First-principles data

ScInGa2O6 (space group R3), -0.75% biaxial strain in the (0001) plane by MACE-MPA-0 (machine-learned potential) → volume 11.2 Å³/atom
InAl5Sb6 (space group Pmm2, No. 25) by optB88-vdW → calculated band gap 1.00 eV
Hg4ZnS5 (space group I-4m2) by PET-MAD-S 1.6 (machine-learned potential) → bulk modulus 58 GPa
SrCaPI (space group Pmm2, No. 25) by HSE06+D3(BJ)+SOC → calculated smallest direct gap 1.869 eV
Gd3La3Ga2O10 (space group Fmm2) by MACE-MPA-0 (machine-learned potential) → lowest optical phonon at the zone centre (negative if imaginary) -148.3 cm⁻¹
CdMg4O5 (space group I-4m2, No. 119), under biaxial strain of -2.4% in the (001) plane, other dimensions fixed by B3LYP → calculated band gap 3.88 eV
InGaS3, freestanding sheet, at the lattice parameters of InGaSe3 by PBEsol+SOC (remark: doubtful) → electron affinity 6.46 eV
MnSn2 (space group I4/mcm, No. 140), (100)-plane biaxial strain: -2.25% by DFT (PBE) → net magnetic moment 0.63 μB/atom
SnSiGe2 (space group P-4m2, No. 115) by HSEsol (remark: doubtful: the step to a band edge, which was taken from another method's bands, may not hold here) → calculated band gap 0.55 eV
CdSe (space group Fm-3m) by DFT (PBEsol) → density 7.102 g/cm³, mean distance to the nearest neighbour 2.818 Å, lattice constant a 5.636 Å, shortest distance from Cd to another atom 2.818 Å; vs experiment: CdSe (P63mc): density = 5.74 g/cm³ (300 K)
ScSi2NbO8 (space group I-4m2) by RPBE → hole mass (harmonic mean over directions) 2.532 m_e
Sb2SeTe2, sheet by r2SCAN+D3(BJ) (remark: doubtful) → ionization energy 5.02 eV
ZrTaNbN3 (space group Amm2, No. 38) by DFT (PBEsol) → longest distance from Zr to its first shell of neighbours 2.290 Å
CaTaO3 (space group Pm-3m, No. 221), under uniaxial strain of -0.75% in the [110] direction by DFT (PBEsol) → density 7.058 g/cm³, mean distance to the nearest neighbour 2.154 Å, shortest distance from Ca to its first shell of neighbours 2.798 Å, longest distance from Ca to its first shell of neighbours 2.836 Å, mean transverse strain 0.323 %
A15 Nb3Al by revTPSS → density of states within about 0.2 eV of the Fermi level 1.552 states/eV per atom
YNbO4 (space group P-4m2) by DFT (PBEsol) → volume 11.3 Å³/atom; vs experiment: YNbO4 (C2/c): volume = 12.22 Å³/atom (diffraction)
Ag2Ni5Ge4O14 (space group P-1, No. 2) by DFT (r2SCAN) → largest spin moment on one atom 1.690 μB
wurtzite ZnS, B4-type starting model by DFT (PBE) → volume 20.6 Å³/atom; vs experiment: volume = 19.81 Å³/atom (diffraction)
YSiGeNbO8 (space group I-4m2, No. 119) by revTPSS (remark: doubtful: it includes the strain energy of another functional's geometry) → formation energy -2.56 eV/atom
PbGeCTe, freestanding sheet, both in-plane lattice constants changed by -1% by DFT-LDA → energy relative to the unstrained cell 3.972 meV/atom, mean in-plane stress, positive in tension -2.805 N/m
Mg3Cd3Zn2O8 (space group Pmm2), +1.5% biaxial strain in the (001) plane by DFT (PBE) → mean electron effective mass 0.18 m_e
Ca2ZrSnO6 (space group R3m, No. 160) by MACE-MPA-0+D3(BJ) (machine-learned potential) → formation energy -2.88 eV/atom
Hg2Cd2S3Se (space group P3m1) by DFT (r2SCAN) → density 6.238 g/cm³, mean distance to the nearest neighbour 2.572 Å, lattice constant a 4.226 Å, lattice constant c 13.79 Å, mean distance from the Cd site to its 4 nearest neighbours 2.598 Å
rock-salt TiN (space group Fm-3m) by DFT (r2SCAN) → volume 9.5 Å³/atom; vs experiment: volume = 9.49 Å³/atom (diffraction)